{"compound": "intermetallic Mo₃Ru₂Ni", "space_group": "P6̄m2", "method": "HSE06 hybrid DFT", "calculated energy band gap [eV]": 0.00}
{"compound": "copper indium oxide CuInO₃", "space_group": "R3m", "system": "(112̄0)-oriented surface, 6.8 Å slab", "method": "PBEsol+DMFT", "calculated energy band gap [eV]": 0.52}
{"compound": "niobium chromium nitride Nb₄CrN₅", "space_group": "I4/m", "system": "(100)-oriented surface, 3.4 Å slab", "method": "r2SCAN meta-GGA", "calculated energy band gap [eV]": 0.00}
{"compound": "Pb₃S₂Te", "space_group": "C2/c", "method": "r2SCAN meta-GGA", "calculated energy band gap [eV]": 0.80}
{"compound": "scandium molybdenum oxide ScMoO₂", "space_group": "R3̄m", "system": "(112̄0)-oriented surface, 6.0 Å slab", "method": "PBEsol+DMFT", "calculated energy band gap [eV]": 0.00}
{"compound": "hafnium platinum silicide Hf₂PtSi₂", "space_group": "P4/mbm", "system": "(100)-oriented surface, 9.5 Å slab", "method": "HSE06 hybrid DFT", "calculated energy band gap [eV]": 0.00}
{"compound": "ordered Hf₀.₂₅Zr₀.₂₅Ti₀.₅N", "space_group": "R3̄m", "method": "PBEsol+DMFT", "calculated energy band gap [eV]": 0.00}
{"compound": "intermetallic Ag₅Cu₃", "space_group": "Pmm2", "method": "HSE06 hybrid DFT", "calculated energy band gap [eV]": 0.00}
{"compound": "intermetallic Y₂Ni₂Ga(100)", "space_group": "Immm", "system": "8.3 Å slab", "method": "r2SCAN meta-GGA", "calculated energy band gap [eV]": 0.00}
{"compound": "intermetallic WFe₅Al₄(110)", "space_group": "P4/mmm", "system": "8.1 Å slab", "method": "r2SCAN meta-GGA", "calculated energy band gap [eV]": 0.00}
{"compound": "zinc monoselenide(112̄0)", "space_group": "R3m", "system": "8.0 Å slab", "method": "HISS", "calculated energy band gap [eV]": 3.43, "observed": "bulk ZnSe (F-43m): band gap 2.58 eV (298 K)"}
{"compound": "intermetallic BaPtGa(100)", "space_group": "P4/nmm", "system": "6.9 Å slab", "method": "DFT (PBEsol)", "calculated energy band gap [eV]": 0.00}
{"compound": "rock salt lead sulphide(110)", "system": "12.5 Å slab", "method": "WC", "calculated energy band gap [eV]": 1.09, "observed": "bulk PbS (NaCl type, Fm-3m): band gap 0.42 eV"}
{"compound": "alpha-lithium iridate", "method": "HSE06 hybrid DFT", "calculated energy band gap [eV]": 1.51, "observed": "band gap 0.34 eV (optical conductivity onset)"}
{"compound": "intermetallic Mg₂Ga(101̄0)", "space_group": "P6̄2m", "system": "13.4 Å slab", "method": "DFT (PBEsol)", "calculated energy band gap [eV]": 0.00}
{"compound": "platinum monoboride(112̄0)", "space_group": "P3̄m1", "system": "6.1 Å slab", "method": "HISS+SOC", "calculated energy band gap [eV]": 0.00}
{"compound": "Ti2Mo3", "space_group": "R-3m", "system": "(11-20) surface, 6.6 Å film", "method": "BEEF-vdW", "calculated energy band gap [eV]": 0.00}
{"compound": "Fe₆SiGe₂", "space_group": "P6̄2m", "method": "HSEsol", "calculated energy band gap [eV]": 0.00}
{"compound": "Ca₄GeTe₅", "space_group": "I4", "method": "HSE06 hybrid DFT", "calculated energy band gap [eV]": 2.47}
{"compound": "lanthanum copper oxide La₄Cu₂O", "space_group": "I4/mmm", "method": "r2SCAN meta-GGA", "calculated energy band gap [eV]": 0.00}
{"compound": "ordered GaSe₀.₅S₀.₅", "space_group": "R3m", "system": "2D sheet, 2L", "method": "HSE06@PBE", "calculated energy band gap [eV]": 2.57}
{"compound": "barium tantalum chromium oxide Ba₃Ta₂CrO₉", "space_group": "P3̄m1", "method": "HSE06 hybrid DFT", "calculated energy band gap [eV]": 0.00}
{"compound": "Cs₂CuAuCl₂Br₄", "space_group": "I4/mmm", "method": "r²SCAN+D3(BJ)+SOC", "calculated energy band gap [eV]": 0.53}
{"compound": "ordered Na₁.₅Li₀.₅CuAs", "space_group": "Pm", "method": "HSE06 hybrid DFT", "calculated energy band gap [eV]": 1.06}
{"compound": "ordered Au₂Zn₀.₅Hg₀.₅GeS₄", "space_group": "Pm", "method": "HSE06 hybrid DFT", "calculated energy band gap [eV]": 1.69}
{"compound": "intermetallic Pu₂Ni₂Sn", "space_group": "P4/mbm", "method": "HISS", "remark": "not the ground state", "calculated energy band gap [eV]": 0.00}
{"compound": "Ag2AuGaF6", "space_group": "C2/m", "system": "(010) surface, 8.5 Å film", "method": "WC", "calculated energy band gap [eV]": 1.64}
{"compound": "K2Ag2GeSe4", "space_group": "Fddd", "system": "(010) surface, 13.7 Å film", "method": "r2SCAN meta-GGA", "calculated energy band gap [eV]": 1.68, "observed": "bulk K2Ag2GeSe4 (orthorhombic): band gap 2.0 eV"}
{"compound": "intermetallic Y₅RhAu₄(110)", "space_group": "P4/mmm", "system": "7.5 Å slab", "method": "HSE06 hybrid DFT", "calculated energy band gap [eV]": 0.00}
{"compound": "intermetallic Ru₅Rh(010)", "space_group": "Cm", "system": "6.7 Å slab", "method": "DFT (PBEsol)", "calculated energy band gap [eV]": 0.00}
{"compound": "Pb2HgSnTe4", "space_group": "P2/m", "method": "r²SCAN-L", "remark": "doubtful: the cells may differ in a second way, such as a distortion that only some of them made, so their differences needn't come from the stated change", "calculated energy band gap [eV]": 0.00}
{"compound": "manganese telluride Mn₅Te₆", "space_group": "R3̄", "method": "HSE06 hybrid DFT", "remark": "doubtful: it relaxed to a cell whose proportions differ from the given one's by over 8%", "calculated energy band gap [eV]": 0.00}